Benchmark for fcc Ir (Fm-3m)

### Resistivity at 300 K
| source | value | notes |
|---|---|---|
| measured | 5.3 μΩ cm | 298 K, near room temperature |
| measured | 5.26 μΩ cm | 298 K |
| measured | 4.71 μΩ cm | wrought metal |
| PBEsol with spin–orbit coupling | 5 μΩ cm | calculated |
| DFT-r2SCAN | 4.698 μΩ cm | calculated |
| DFT-PBEsol | 4.322 μΩ cm | calculated |

### Electron-phonon coupling
| source | value | notes |
|---|---|---|
| measured | 0.34 | by McMillan's formula, inverted McMillan formula from Tc and the Debye temperature |
| DFT-PBEsol | 0.396 | calculated |
| DFT-r2SCAN | 0.429 | calculated |
| Eliashberg theory (on r2SCAN's linear response, with PBEsol's spin-orbit correction) | 0.43 | calculated |
| PBEsol with spin–orbit coupling | 0.4 | calculated |